First-principles data

Li5GaO4 in P2/m, #10 (fixed Li5InO4 cell) was studied in DD-r2SCANH, where its computed Eg (direct) equals 6.235 eV.

BaCu2 in P6/mmm, #191 was studied in HSE, where its elastic-constant Debye temperature TD equals 202.8 K.

Within r²SCAN, AlB2N3 in Cmc2_1, #36 (under an applied pressure of 4 GPa) is found to have a computed Eg (direct) of 5.231 eV.

Hf2Ti2O in P-3m1 was studied in HISS, where its bulk modulus K equals 156 GPa.

MoSSe in Pnma was studied in r²SCAN, where its average volume per atom equals 17.7 Å^3/atom.

Within HSE, YSc2InN in P4/mmm, #123 (+0.75% [110] uniaxial strain) is found to have a DOS within ~0.2 eV of EF of 0.404 states/eV per atom, a strain energy Es of 0.757 meV/atom and a uniaxial stress (+ tensile, − compressive) of 1.659 GPa.

Within r2SCAN+D3(BJ), GaSCl in P2_1/m, #11 (fixed AlSCl cell) (remark: without LO-TO splitting) is found to have a highest-frequency Γ mode without LO–TO splitting of 443 1/cm.

BaZn3Al4 in P4/mmm, #123 was studied in r²SCAN, where its e-ph resistivity at 300 K (I ∥ ab) equals 9.702 μΩ·cm, its phonon resistivity ρph parallel to c at T = 300 K equals 39.55 μΩ·cm, its EPC constant λ equals 0.341 and its electronic mean free path at T = 300 K equals 12.58 nm.

NbIrZn in P-6m2, #187 was studied in GGA-PBEsol, where its average volume per atom equals 14.9 Å^3/atom.

ZrSnTaSe4Te2 in Cm, #8 was studied in HISS, where its computed E_gap equals 0.00 eV.

Pb2Ge7Si in Imm2, #44 was studied in HSE, where its DOS within ~0.4 eV of EF equals 0.037 states/eV per atom.

CdMg2Se2Te in Cmc21 was studied in DFT-LDA, where its computed E_gap equals 1.55 eV.

Ta2Mo3VC3 in P3m1, #156 was studied in PET-OMAD-S (machine-learned potential), where its lowest optical-branch frequency at the BZ center (negative for an imaginary mode) equals 49.21 1/cm.

Within WC, MgZnO2 in P-6m2 is found to have a computed E_gap of 1.20 eV. In the lab, Mg0.5Zn0.5O (alloy) shows a band gap of 4.5 eV (film, metastable solid solution).

Within r²SCAN, Cs2TlInTe2 in Pm, #6 (superlattice, 1/1 stacking) is found to have a formation energy per atom of -0.78 eV atom⁻¹.

Within GGA-PBEsol, Na4OCl2 in I4/mmm, #139 is found to have a lattice parameter a of 4.421 angstrom, a unit-cell parameter c of 14.17 angstrom, a ρ of 2.144 g/cm³ and an average nearest-neighbour interatomic distance of 2.367 angstrom.

Within PBEsol+DMFT, TiS2 in I4_1/amd, #141 is found to have a largest long-lived d-shell local moment in the paramagnetic state of 0.000 μ_B, a highest instantaneous on-site magnetic moment of the d electrons of 1.460 μ_B and a mass enhancement factor of 1.046.

GePbSi2C3Sn in Cm, #8 was studied in PET-OMat-S (machine-learned potential), where its transverse sound velocity vt of the polycrystalline aggregate equals 2.987 km/s and its elastic-constant Debye temperature TD equals 391.7 K.

PbZn3Se2Te2 in R3m (on the lattice of HgZn3Se2Te2) was studied in r²SCAN, where its average nearest-neighbour interatomic distance equals 2.556 angstrom and its mean Pb-site bond distance (CN = 4) equals 2.979 angstrom.

Li2CaSi in F-43m, #216 was studied in B3PW91, where its computed E_gap equals 1.06 eV.

Within GGA-PBEsol, KBiO2 in C2/c (+1% biaxial strain in the (010) plane) is found to have an average volume per atom of 18.9 Å^3/atom. Measurements on unstrained KBiO2 (C2/c) find a volume of 18.92 Å³/atom (diffraction).

CoGaSn in F-43m, #216 was studied in r2SCAN+rVV10, where its formation energy per atom equals -0.03 eV atom⁻¹.

Within HSE, In3Ga5P2As6 in R3m, #160 (under an applied pressure of 3 GPa) is found to have a computed Eg (direct) of 0.874 eV.

Within HSE, CdHgS2 in P3m1, #156 (superlattice, 1/1 stacking) is found to have a computed E_gap of 0.99 eV.